RPBE gives D024 HfPd<sub>3</sub> an a-axis length of 5.713 Å and a cell length c of 9.377 Å. Experimentally, it has a = 5.595, c = 9.192 Å (DO24).
PBE0 predicts that alpha-TiPt has a volume of 15.4 Å^3/atom. As measured, TiPt (Pm-3m) has a volume of 16.26 Å³/atom (diffraction).
DFT (r2SCAN) gives LiI [Fm-3m] an electronic contribution to the dielectric constant of 3.81. Experimentally, it has an electronic permittivity of 3.8 (tabulated).
B3LYP predicts that CsYCdSe<sub>3</sub> [Cmcm, #63] has a computed minimum direct band gap of 3.30 eV. As measured, it has an optical gap of 2.54 eV (for light along the 11.1 Å axis, at an unstated temperature, by optical absorption, on a single crystal).
BEEF-vdW predicts that cobalt monoboride (CoB) [Pnma, #62] has a ΔH<sub>f</sub> of -0.34 eV atom⁻¹.
G₀W₀@r²SCAN predicts that monoclinic TlGaSe2 [C2/c] (on the r2SCAN+rVV10 structure) has a computed minimum direct band gap of 2.40 eV.
G₀W₀@PBE predicts that CsTmCdTe<sub>3</sub> [Cmcm, #63] (r2SCAN+rVV10 optimized structure) (remark: 4f levels left out) has a computed electronic band gap of 2.68 eV. When CsTmCdTe3 (Cmcm) is measured, the band gap is 2.01 eV (orthorhombic).
optB86b-vdW predicts that trirutile cobalt(II) antimonate has a Co spin magnetic moment m<sub>s</sub> of 2.48 μB. Experiment gives CoSb2O6 (P42/mnm) an ordered moment of 3.3 μB (powder, for Co, neutron diffraction).
RPBE gives yttrium hexaboride (YB<sub>6</sub>) [Pm-3m, #221] an a-axis length of 4.125 Å. Experimentally, it has a = 4.113 Å (cubic, CsCl type).
hybrid DFT (HSE06) gives rock-salt rubidium bromide (r2SCAN+rVV10 optimized structure) a computed electronic band gap of 5.52 eV. Measurements on it find a band gap of 7.4 eV (rocksalt).
DFT (PBEsol) predicts that manganocolumbite (manganese(II) niobate) has an electronic contribution to the dielectric constant of 8.18.
B3LYP predicts that rhombohedral diantimony tritelluride (remark: it relaxed far from the starting structure; without LO-TO splitting) has a highest Γ-point phonon frequency of 169 cm^-1. As measured, it has a highest zone-centre phonon of 165 cm⁻¹ (rhombohedral, Raman spectroscopy).
LC-ωPBE gives zinc-blende beryllium monosulfide [F-43m, #216] (r2SCAN-optimized structure) a computed electronic band gap of 8.90 eV. Experimentally, it has a band gap of 5.5 eV.
r²SCAN+rVV10 gives lanthanum hexaboride (LaB<sub>6</sub>) [Pm-3m, #221] a bulk modulus of 183 GPa. When it is measured, the bulk modulus is 170 GPa (200 K, from elastic constants).
r²SCAN+D3 predicts that gamma'-molybdenum monocarbide has a shear modulus (isotropic average) of 143 GPa, an isotropic Young's modulus of 378 GPa, a polycrystalline Poisson's ratio ν of 0.323, a stiffness matrix element C11 of 548 GPa, a stiffness matrix element C12 of 165 GPa and a stiffness matrix element C13 of 328 GPa. Measurements on MoC (hexagonal) find a Poisson's ratio of 0.204.
HLE17 predicts that EuCdGeS<sub>4</sub> [Ama2, #40] (r2SCAN-optimized structure) has a computed electronic band gap of 2.39 eV. Measurements on it find a band gap of 2.5 eV (orthorhombic).
RPBE predicts that caesium manganese bromide (CsMnBr<sub>3</sub>) [P6<sub>3</sub>/mmc, #194] has a bulk modulus of 8 GPa.
HSEsol predicts that gamma-Si3N4 [Fd-3m] has an a-axis length of 7.682 Å. In experiments on Si3N4 (Fd-3m), a = 7.738 Å (cubic spinel (gamma), powder, quoted from earlier experiment).
HLE17 gives Rb<sub>4</sub>Ge(P<sub>2</sub>S<sub>6</sub>)<sub>2</sub> [C2/c, #15] (r2SCAN+rVV10 optimized structure) a computed minimum direct band gap of 2.33 eV.
r²SCAN with independent particles and HSE06's gap, at long wavelengths gives rock-salt caesium fluoride [Fm-3m, #225] (r2SCAN-optimized structure) a refractive index n of 1.52 and a n<sub>max</sub> − n<sub>min</sub> of 0.000. Measurements on CsF (Fm-3m) find a refractive index of 1.472 (cubic, single crystal, at 1000 nm, 298 K).
optB88-vdW predicts that ω-tungsten diboride has a shear modulus (isotropic average) of 211 GPa, an isotropic Young's modulus of 518 GPa, a polycrystalline Poisson's ratio ν of 0.227, a stiffness matrix element C11 of 580 GPa, a stiffness matrix element C12 of 146 GPa and a stiffness matrix element C13 of 191 GPa.
OFR2 predicts that beta-NbPt<sub>3</sub> has a ΔH<sub>f</sub> of -0.71 eV atom⁻¹.
AM05 predicts that Hg<sub>3</sub>AsS<sub>4</sub>Cl [P6<sub>3</sub>mc, #186] has a volume of 26.1 Å^3/atom.
PBE0 predicts that BaMn<sub>2</sub>P<sub>2</sub> [I4/mmm, #139] has a Debye temperature of 313 K. As measured, it has a Debye temperature of 348 K (ThCr2Si2-type tetragonal, single crystal, calorimetric, low-temperature heat capacity).